| Compound | Space group | measured | Functional | Remark | Electron effective mass m* [mₑ] |
|---|---|---|---|---|---|
| AlN | - | - | TPSS | - | 0.29 |
| Fr₂GeAs₂ | Ibam | - | HISS | - | 0.17 |
| SrMg₂Sb₂O₈ | P3̄ | - | optB88-vdW | - | 0.46 |
| GaAl₃As₃Sb | P3m1 | - | MS-PBEl | - | 0.10 |
| In₂Se₂S₃ | C2/m | - | rev-vdW-DF2 | - | 0.21 |
| LaAgF₄ | P4/mmm | - | r²SCAN+D3(BJ) | - | 0.57 |
| In₂S₃ | Pbam | - | rVV10 | - | 0.15 |
| Ag₂GeS₂Se | Cmc2₁ | - | r2SCAN | - | 0.14 |
| MgAg₂GeSe₄ | I4̄ | - | PBEsol | - | 0.07 |
| InSbSe₃ | Cmc2₁ | - | TM | - | 0.26 |
| Ga₂Te₅ | Cmc2₁ | - | MVS | - | 0.35 |
| LaSc₃N₂O₃ | Cm | - | r2SCAN | - | 1.02 |
| Rb₂AlGaSe₃S | P1 | - | HSE06 | - | 0.30 |
| RbNaPb₂As₂ | P3m1 | - | PBEsol | doubtful: the gap is so narrow that the bands may be inverted | 0.24 |
| Mg2Zn8Se2TeS7 | Pm | - | LDA | - | 0.15 |
| Li2MgZrSe4 | P2/m | - | PBEsol | - | 0.32 |
| ZnMoN₂ | P6₃/mmc | - | SG4 | doubtful: the gap is so narrow that the bands may be inverted | 0.51 |
| Sr₅O₄ | I4/m | - | HISS+SOC | doubtful | 0.68 |
| Sc₂Se₃ | R3̄c | - | PBEsol | - | 1.01 |
| Mg₃ZnGa₂P₂N₈ | P1 | - | HSE06 | - | 0.33 |
| K5H3F2 | C2/m | - | PBEsol+D3 | - | 0.96 |
| ZnTe | R-3m | ZnTe (F-43m): electron mass 0.13 m_e | r²SCAN+D3(BJ) | doubtful | 0.17 |
| BeHgZn₃Te₅ | Imm2 | - | N12 | - | 0.08 |
| Hf₄Se₇S | Pm | - | rVV10 | doubtful | 0.43 |